{"compound": "GeSiC", "space_group": "No. 46", "method": "r2SCAN meta-GGA", "average volume per atom [Å³/atom]": 13.6}
{"compound": "C6Br6", "space_group": "No. 14", "method": "r2SCAN+D3(BJ)", "average volume per atom [Å³/atom]": 21.8}
{"compound": "Cu2Fe", "space_group": "No. 11", "method": "MACE-MPA-0 (machine-learned potential)", "remark": "not the ground state", "average volume per atom [Å³/atom]": 12.1}
{"compound": "Al3CoSc3Ge2", "space_group": "No. 189", "method": "r2SCAN meta-GGA", "ΔEf [eV per atom]": -0.78}
{"compound": "Zr2Pt3Pd3", "space_group": "Pmmm", "method": "r2SCAN meta-GGA", "reflectance (589 nm) [%]": 63.08, "n at 589 nm": 6.068, "589 nm extinction coefficient": 3.973, "n at 193 nm": 1.059, "193 nm extinction coefficient": 2.147}
{"compound": "BiAlCd2O6", "space_group": "No. 146", "method": "SevenNet-0 (machine-learned potential)", "C44 [GPa]": 55.18, "Poisson's ratio (Hill)": 0.305, "longitudinal sound velocity vl (polycrystalline) [km/s]": 5.147, "aggregate shear-wave velocity VS [km/s]": 2.724, "Debye temperature from elastic constants [K]": 393.0}
{"compound": "LaAgTiO4", "space_group": "P4/nmm", "system": "at 9 GPa", "method": "GGA-PBEsol", "average volume per atom [Å³/atom]": 12.2, "experimental value": "LaAgTiO4 (P4/nmm) at ambient pressure: volume 13.31 Å³/atom (diffraction)"}
{"compound": "Sn2S3Se", "space_group": "No. 2", "system": "(001) plane strained biaxially by -3.6%, remaining dimensions unchanged", "method": "rev-vdW-DF2", "E_strained − E_unstrained [meV per atom]": 18.80, "average in-plane stress (tensile positive) [GPa]": -3.681}